Simulation summary

r²SCAN run on CuPt-ordered InGaSb2 (R3m), at 6 GPa (remark: doubtful: the gap is so narrow that the bands may be crossed or inverted) finished: calculated bandgap energy = 0.1 eV [measured: Ga0.5In0.5Sb (alloy, F-43m) at ambient pressure: band gap = 0.34 eV]
PW91 run on Ge₂STe (Cm), (100)-plane biaxial strain: -2.25% finished: calculated bandgap energy = 0.4 eV
GW (G0W0 from PBEsol) run on Ge₄S₂SeTe (Pm), (001)-plane biaxial strain: +1% finished: calculated bandgap energy = 1.0 eV
rVV10 run on WTi3Se5TeS2 (P3m1), +4.5% shear strain between [1-100] and [0001] finished: calculated bandgap energy = 0.0 eV
DFT-LDA run on Ni₃Ag₂SbO₈ (R3̄m), external pressure of 12 GPa finished: calculated bandgap energy = 0.0 eV
HSE run on SnCdO₃ (R32), (0001)-plane biaxial strain: +3% finished: calculated bandgap energy = 1.9 eV [measured: unstrained SnCdO3 (Pnma): optical gap = 3.0 eV (at an unstated temperature)]
HSE06@PBE run on GaAlIn₄Se₃S₃ (Cm), (001) biaxial strain, ε_∥ = +2%, ε_⊥ = 0 finished: calculated bandgap energy = 1.8 eV
GGA-PBE run on HgBa2Ca2Cu3O8 (P4/mmm), +1% biaxial strain in the (001) plane finished: calculated bandgap energy = 0.0 eV
r²SCAN run on BiFeLa₂O₆ (R3̄) (remark: not the ground state) finished: calculated bandgap energy = 0.9 eV
LDA (VWN) run on TiO₂-B, (001)-plane biaxial strain: +3% finished: calculated bandgap energy = 2.7 eV [measured: TiO2 (TiO2 (B), C2/m): band gap = 3.0 eV (n-type)]
TPSS run on Sn₃Mg₅Na₂ (I4/mmm), (001)-plane biaxial strain: +0.75% finished: calculated bandgap energy = 0.0 eV
WC run on InS (Fm-3m) finished: calculated bandgap energy = 0.0 eV [measured: InS (orthorhombic, Pnnm): band gap = 1.9 eV]
PBE0 run on Bi2AuCuS4 (Pm), +1.5% biaxial strain in the (001) plane (remark: doubtful: the step to a band edge, which was taken from another method's bands, may not hold here) finished: calculated bandgap energy = 1.4 eV
HSE06@PBE run on Al₂SeS, nanosheet, in-plane ε_xx = ε_yy = +3% finished: calculated bandgap energy = 2.7 eV
DFT-LDA run on Zr₂SrBaO₆ (Amm2), under uniaxial strain of +0.5% in the [001] direction finished: calculated bandgap energy = 3.1 eV
MS2 run on Mo3WS4Se4, sheet finished: calculated bandgap energy = 1.7 eV